Computed values

ZrGeO4 (I4_1/amd, No. 141) by rigid-ion Morse (force field) → volume 12 Å³ per atom [lab value: ZrGeO4 (I41/a): volume = 10.41 Å³/atom (diffraction)]
MoTaO4 (P2/m, No. 10) by LDA → largest spin moment on one atom 2.229 μB
PtGe2 (Pnnm, No. 58) by SG4 → volume 17 Å³ per atom [lab value: volume = 17.39 Å³/atom (diffraction)]
MgZrCo2Ni2 (Imm2, No. 44), 1/1 SL by EAM (force field) → bulk modulus 151 GPa
TaNbCr3Co (P2/m, No. 10), 1/1 SL by AM05 → net moment 0.1 μB per atom
Ti2Si (I4/mcm, No. 140) by r²SCAN+SOC → density of states within about 0.4 eV of the Fermi level 0.561 states/eV per atom
Ni2Zn2Ge (P-3m1, No. 164) by r2SCAN → energy of formation -0.2 eV per atom
YCoFeSiGe (P-4m2, No. 115), 1/1 SL by HSE06 → theoretical band gap 0.0 eV
NbNiPt (Pmmm, No. 47), 1/1 SL by r2SCAN → energy of formation -0.5 eV per atom
Ti2Ru3BiSb (R3m), 1 + 1 superlattice by r2SCAN → mean electron mass 0.68 electron masses
La2NiPtGe4 (Amm2, No. 38), 1/1 SL by mBEEF (remark: doubtful: it includes the strain energy of another functional's geometry) → energy of formation -0.9 eV per atom
wurtzite MgS by HISS → volume 23 Å³ per atom [lab value: MgS (Fm-3m): volume = 17.61 Å³/atom (diffraction)]
CaCe3Se4 (Cmmm) by r2SCAN → net moment 0.4 μB per atom
cubic perovskite KZnF3 by PBEsol → theoretical band gap 3.7 eV
Hf2Ta2WRu (Pmm2, No. 25), 2/2 SL by MACE-MPA-0 (machine-learned potential) → energy of formation -0.2 eV per atom
Rh3Ir (I4/mmm, No. 139) by HLE17 → density of states within about 0.4 eV of the Fermi level 1.443 states/eV per atom
CoCu3 (I4/mmm, No. 139) by HISS → density of states within about 0.4 eV of the Fermi level 0.222 states/eV per atom, spin polarisation near the Fermi level -6.09 %, largest spin moment on one atom 1.960 μB
GdAlGa (P6/mmm, No. 191), 1/1 SL by PET-OMat-S (machine-learned potential) → volume 21 Å³ per atom
HfTiZr2Ta4Ge4 (P4mm, No. 99), 2/2 SL by vdW-DF2 → density of states within about 0.4 eV of the Fermi level 0.533 states/eV per atom
fergusonite LuNbO4 (C2/c) by TPSS (remark: doubtful: it includes the strain energy of another functional's geometry) → energy of formation -3.2 eV per atom
VFe (Pm-3m, No. 221) by TM → density of states within about 0.4 eV of the Fermi level 1.154 states/eV per atom, spin polarisation near the Fermi level 53.98 %, largest spin moment on one atom 1.081 μB [lab value: ordered moment = 0.9 μB (for Fe, ordered alloy, sublattice average, slight atomic disorder, neutron diffraction)]
BSe, freestanding sheet by r²SCAN+D3(BJ) → ionization potential 5.9 eV
tetragonal YC2 by r²SCAN-L → density of states within about 0.4 eV of the Fermi level 0.261 states/eV per atom
CoPd2InSb (P-6m2, No. 187) by GAM (remark: doubtful) → net moment 0.2 μB per atom
HfVTe4 (P-3m1, No. 164), 2/2 SL by rVV10 → density 7.101 g/cm³, mean distance to the nearest neighbour 2.833 Å, lattice constant a 3.898 Å, lattice constant c 26.29 Å, mean distance from Hf to its 6 nearest neighbours 2.900 Å, mean distance from V to its 6 nearest neighbours 2.768 Å
HfTiO (P2/c), 2 + 2 superlattice by PBEsol → energy of formation -1.8 eV per atom
Ga6N3P2As (Pm, No. 6) by PBEsol → energy of formation -0.3 eV per atom
PbSnSe2, freestanding sheet by r²SCAN+rVV10 (remark: doubtful) → electron affinity 5.0 eV
PbGe3C (Imm2, No. 44) by r2SCAN (remark: doubtful) → density of states within about 0.4 eV of the Fermi level 0.243 states/eV per atom
MoFePt2 (P4/mmm, No. 123) by PBEsol → energy of formation -0.3 eV per atom
SrPt2GeSi (P4/nmm, No. 129) by HSE06 → theoretical band gap 0.0 eV
1T-TaS2 by HSE06+D3(BJ) → energy of formation -1.3 eV per atom [lab value: TaS2 (phase not stated): formation enthalpy = -354 kJ/mol (298.15 K)]